DFT results

InScAl2S6 in Cm by MACE-MPA-0+D3(BJ) (machine-learned potential) (remark: without LO-TO splitting) → highest zone-center phonon frequency 428 cm-1
RuCuAl2 in P4/mmm, -3% biaxial strain in the (100) plane, other dimensions held by DFT (PBE) (remark: without LO-TO splitting) → highest zone-center phonon frequency 438 cm-1
LaAsO4 in I4_1/amd, P = 12 GPa by PET-OMat-S+D3(BJ) (machine-learned potential) (remark: without LO-TO splitting) → highest zone-center phonon frequency 900 cm-1
CdZnS2 in R3m by DFT (PBE) (remark: without LO-TO splitting) → highest zone-center phonon frequency 308 cm-1
KNbO3 in Pm-3m, +2.25% (001) biaxial strain, out-of-plane dimension fixed by PET-OMAD-S (machine-learned potential) (remark: without LO-TO splitting) → highest zone-center phonon frequency 455 cm-1; vs experiment: unstrained KNbO3 (cubic, Pm-3m): highest zone-centre phonon 815 cm⁻¹ (1180 K, LO3 mode, IR reflectance)
ordered LiCl0.8Br0.2 in R-3m by DFT (PBE) (remark: without LO-TO splitting) → highest zone-center phonon frequency 404 cm-1; vs experiment: LiCl0.8Br0.2 (alloy, Fm-3m): highest zone-centre phonon 189 cm⁻¹ (film, 295 K, far-infrared transmission minimum)
SiGe5 in I-4m2 by DFT (PBEsol) (remark: without LO-TO splitting) → highest zone-center phonon frequency 393 cm-1
RuSi2 in Fm-3m by DFT (PBE) (remark: without LO-TO splitting) → highest zone-center phonon frequency 250 cm-1